Within MS1, Mn₃AgAs (space group P-4m2, No. 115) is found to have a density of states within about 0.4 eV of the Fermi energy of 0.562 states/eV per atom and a maximum local spin moment of 4.094 μB. Ga2Al2As3Sb (space group C2) (-3% biaxial strain in the (001) plane) was studied in rev-vdW-DF2, where its strain energy per atom equals 16.64 meV atom⁻¹ and its half-trace of the in-plane stress tensor (compression negative) equals -3.678 GPa. Within PET-OMAD-S+D3(BJ) (machine-learned potential), Zn3InAlS6 (space group R3m) is found to have a Hill shear modulus of 25.82 GPa, a VRH Young's modulus of 68.97 GPa, an elastic constant C11 of 112.0 GPa, an elastic constant C12 of 53.70 GPa, an elastic constant C13 of 42.02 GPa and an elastic constant C33 of 129.7 GPa. Co3Ag2Ni3 (space group P3m1) was studied in DFT (r2SCAN), where its net spin moment equals 0.98 μB/atom. Experiment gives CaWO4 (I41/a) a volume of 13.04 Å³/atom (298 K, diffraction). calcium tungsten oxide (CaWO₄) (space group I4₁/a, No. 88) was studied in DFT-LDA, where its volume per atom equals 12.2 A^3/atom. Within DFT-LDA, Ba₂SrAs₂ (space group P-3m1, No. 164) (-1.5% biaxial strain in the (0001) plane) is found to have a volume per atom of 33.4 A^3/atom. Experiment gives LaTaO4 (Cmc21) a volume of 13.61 Å³/atom (diffraction). Within DFT (r2SCAN), lanthanum tantalate (LaTaO₄) (space group P4/nbm, No. 125) is found to have a volume per atom of 13.9 A^3/atom. WPtNi (space group P4/nmm, No. 129) was studied in hybrid DFT (HSE06), where its density of states within about 0.2 eV of the Fermi energy equals 0.417 states/eV per atom, its spin polarisation near the Fermi level equals -36.56 % and its maximum local spin moment equals 1.118 μB.